DFT results

Within WC, HfFe6Ge6 [P6/mmm] is found to have a mean density of states in a window of roughly ±0.4 eV centred on E_F of 0.975 states/eV per atom, a spin polarisation of the electronic states near the Fermi level of -40.75 % and a maximum local spin moment of 1.345 μB. When HfFe6Ge6 (P6/mmm) is measured, the ordered moment is 1.9 μB (for Fe, powder neutron diffraction at low temperature).
Mg₃PbSeTe₃ [#25] was studied in Hartree-Fock, where its calculated E_g^dir equals 7.095 eV.
Within HSEsol+SOC, HfZn₅Zr₄ [#123] (+1.6% uniaxial strain along [100], other dimensions held) is found to have a calculated band gap of 0.0 eV.
Within HSE06, Ag2PdF3Br [Amm2] is found to have a calculated E_g^dir of 2.149 eV.
AlFe₁₄Si [#65] was studied in GAM (remark: doubtful: it includes the strain energy of another functional's geometry), where its enthalpy of formation equals -0.1 eV/atom.
Ir₇Sn [#225] was studied in r²SCAN (remark: doubtful: it includes the strain energy of another functional's geometry), where its enthalpy of formation equals 0.0 eV/atom.
ferroelectric LiO₃Ta [#161] (-1% uniaxial strain along [1-100]) was studied in PBEsol (remark: doubtful), where its directional harmonic mean hole mass ⟨1/m_h*⟩⁻¹ equals 2.467 mₑ.
Ag₂P₄Sr₃Zn₂ [#164] was studied in PET-OMat-S (machine-learned potential) (remark: without LO-TO splitting), where its highest optical phonon frequency at Γ equals 281 1/cm.
Cd₄SSe₂Te [#115] was studied in r²SCAN, where its enthalpy of formation equals -0.7 eV/atom.
Within HSE06, L12 Pd₃Ti (-3% biaxial strain in the (111) plane, other dimensions held) is found to have a calculated band gap of 0.0 eV.
Within PET-OMAD-S (machine-learned potential), Al₃Ga₃InSb₇ [#160] is found to have a Voigt–Reuss–Hill shear modulus of 25.64 GPa, a VRH-averaged elastic modulus E of 65.11 GPa, an elastic tensor component C11 of 86.16 GPa, an elastic tensor component C12 of 30.16 GPa, an elastic tensor component C13 of 24.41 GPa and an elastic tensor component C33 of 94.34 GPa.
Within HISS, RhPdAs [P4/nmm] (remark: without LO-TO splitting) is found to have a highest optical phonon frequency at Γ of 302 1/cm.